{"compound": "Ra2MnB6O12", "space_group": "No. 148", "method": "r²SCAN+U", "average Bader volume per Ra atom [Å^3]": 27.2, "average Bader volume per Mn atom [Å^3]": 10.3, "average Bader volume per B atom [Å^3]": 1.6, "average Bader volume per O atom [Å^3]": 15.3}
{"compound": "Sr2Pt3GaSi4", "space_group": "No. 115", "method": "DFT (r2SCAN)", "Ga quadrupolar coupling magnitude [MHz]": 27.8, "highest ν_NQR(Ga) [MHz]": 13.9}
{"compound": "Ac6PuO12", "space_group": "R-3", "method": "DFT (r2SCAN)", "m* of holes parallel to the (001) plane [m0]": 23, "c-axis hole effective mass [m0]": 20}
{"compound": "NbFe2Ru", "space_group": "No. 216", "method": "r²SCAN with spin–orbit coupling", "Nb orbital moment for magnetization along the a axis [Bohr magnetons]": -0.011, "Ru orbital moment for magnetization along the a axis [Bohr magnetons]": 0.021}
{"compound": "CsBaUCl6", "space_group": "No. 163", "method": "r²SCAN+U", "spin splitting between the valence band edges [eV]": 3.39, "E_CBM(opposite spin) − E_CBM [eV]": 0.20}
{"compound": "TiPd6Tl", "space_group": "No. 123", "method": "DFT (r2SCAN)", "formation enthalpy [eV/atom]": -0.5}
{"compound": "Ba3Bi2", "space_group": "No. 122", "method": "r²SCAN+rVV10", "closest Ba–Bi contact distance [Å]": 3.44}
{"compound": "Ca5Au2Zn", "space_group": "I4/mcm", "method": "DFT (r2SCAN)", "computed E_gap [eV]": 0.0}
{"compound": "FeRu5Ga4", "space_group": "No. 123", "method": "DFT (r2SCAN)", "formation enthalpy [eV/atom]": -0.3}
{"compound": "CsCuMgF6", "space_group": "No. 74", "method": "DFT (r2SCAN)", "energy above the hull (EAH) [meV/atom]": 0.0, "cohesive energy per atom [eV/atom]": 4.06, "ρ [g/cm3]": 4.20}
{"compound": "PbCoHBP2O9", "space_group": "No. 2", "method": "r²SCAN+U", "atomic volume [Å³/atom]": 11, "measured": "volume 11.18 Å³/atom (293 K, diffraction)"}
{"compound": "Ca2TiRh4As3", "space_group": "No. 115", "method": "DFT (r2SCAN)", "ε_2^inter(3 eV)": 13, "ε_2^inter(5 eV)": 6.9}